Task: estimate the DFT (PBEsol) result for Ga3PAs2 [Imm2].
Answer: density 4.958 g/cm³, mean distance to the nearest neighbour 2.388 Å, lattice constant a 3.952 Å, lattice constant b 11.85 Å, lattice constant c 5.579 Å and mean distance from the Ga site to its 4 nearest neighbours 2.419 Å

Task: estimate the DFT (PBE) result for monoclinic Cd4Mn2Se3Te3 [No. 6] (under biaxial strain of -3.6% in the (001) plane).
Answer: net magnetic moment 0.8 μB/atom

Q: What does WC give for NbSiC2 [P3m1]?
A: The density of states within about 0.4 eV of the Fermi level is 0.320 states/eV per atom.

Experiment gives Mo2S3Se (alloy, P63/mmc) an optical gap of 1.79 eV (1 layer, photoluminescence).
Task: estimate the HSE06@PBE result for Mo2S3Se [P3m1] (+1% uniaxial strain along [1-100]).
Answer: theoretical band gap 1.2 eV

Task: estimate the DFT (LDA) result for B2 CoGa [No. 221] (remark: without LO-TO splitting).
Answer: highest zone-center phonon frequency 249 cm-1

Task: estimate the rigid-ion Morse (force field) result for cubic Mg3O4Zn [No. 221] (strained +1.5% in shear between [001] and [110]).
Answer: energy relative to the unstrained cell 0.723 meV/atom and shear stress 1.641 GPa

Q: What does DFT (PBEsol) give for Mo2RhCoAl4 [R-3m] (at 12 GPa) (remark: doubtful)?
A: The net magnetic moment is 0.3 μB/atom.

Q: What does DFT (PBEsol) give for tetragonal Ba2Cu3O8Y [No. 123] (+1.5% biaxial strain parallel to (100), zero out-of-plane strain)?
A: The density of states within about 0.4 eV of the Fermi level is 0.549 states/eV per atom, the energy relative to the unstrained cell is 4.408 meV/atom and the mean in-plane stress, positive in tension is 4.097 GPa.